Computed values

With PBE0@PBE, we obtain for MgCd2ZnTe4 [Cm] (+2% biaxial strain in the (001) plane) a calculated smallest direct gap of 2.230 eV.
With r2SCAN, we obtain for Cd2SeS [Pmn21] (+1% biaxial strain in the (001) plane) a calculated smallest direct gap of 1.190 eV.
Calculations on ordered AlTe₀.₅Se₀.₅ [#160] with HSE06@PBE yield a calculated smallest direct gap of 1.949 eV.
With PBE, we obtain for YGaN₂ [#166] a calculated smallest direct gap of 1.705 eV.
With PBE, we obtain for Tl₆VNbO₈ [#38] (biaxial ε∥ = -1.6%, (001) plane) a calculated smallest direct gap of 2.230 eV.
With PBE0@PBE, we obtain for RbOH [#63] (biaxial ε∥ = +2%, (001) plane) a calculated smallest direct gap of 5.291 eV.
With PBE0@PBE, we obtain for SiGe [R-3m] (+0.5% biaxial strain in the (0001) plane) a calculated smallest direct gap of 1.910 eV.
Calculations on monoclinic HfO₂ [#14] with PBEsol yield a calculated smallest direct gap of 3.938 eV. In the lab, it shows a smallest direct gap of 5.61 eV (monoclinic, powder, 300 K, diffuse reflectance).
With PBE, we obtain for SrTiO₃ [#160] a calculated smallest direct gap of 2.615 eV. As measured, SrTiO3 (cubic perovskite, Pm-3m) has a smallest direct gap of 3.77 eV (single crystal, 300 K, spectroscopic ellipsometry).
Calculations on ordered Sn₀.₅Si₀.₅O₂ [#14] (at 7.5 GPa) with PBEsol yield a calculated smallest direct gap of 2.419 eV.
With GW (G0W0 from PBE), we obtain for ordered Hf₀.₇₅Zr₀.₂₅O₂ [#115] (biaxial ε∥ = +1.2%, (001) plane) a calculated smallest direct gap of 5.846 eV.
With HSE06@PBE, we obtain for ordered GaP₀.₁₂₅As₀.₇₅Sb₀.₁₂₅ [#25] a calculated smallest direct gap of 1.102 eV.